| Compound | Symmetry | Case | Theory | Calculated band gap [eV] | observed |
|---|---|---|---|---|---|
| Al2GaInAs2Sb2 | Fmm2 | - | PBEsol | 0.2 | - |
| SnGeSeS3 | Pm | - | HSE06 | 1.2 | - |
| (11-20) BiNaTe2 surface | R3m | 10.5 Å film | PBEsol | 1.0 | - |
| (11-20) Sn2SbCl surface | R-3m | 6.7 Å film | HSE06 | 0.0 | - |
| (101) niobium(IV) sulfide surface | P42/mnm | 8.7 Å film | PBE | 0.0 | bulk NbS2 (P63/mmc): band gap = 0 eV (a metal, no gap) |
| Ga2RbCsS4 | C2 | - | HSE06@PBE | 3.9 | - |
| (11-20) AlB2-type hafnium diboride surface | P6/mmm | 9.4 Å film | PBEsol | 0.0 | bulk HfB2 (P6/mmm): band gap = 0 eV (a metal, no gap) |
| Ti2Ni2SiGe | P-4m2 | - | GW (G₀W₀@PBE) | 1.0 | - |
| (11-20) ZnBe3S2Te2 surface | R3m | 3.8 Å film | r2SCAN | 3.6 | - |
| MoW3SeS5Te2 | Pm | - | HSE06@PBE | 1.2 | - |
| 3R-molybdenum(IV) selenide | - | atomically thin sheet, 3 layers | PBE+D3(BJ) | 0.9 | MoSe2 (3-layer polytype, R3m): optical gap = 1.51 eV (nanostructure, 2 layers, photoluminescence) |
| (11-20) CdMgSe2 surface | P3m1 | 4.3 Å film | HSE06@PBE | 3.4 | - |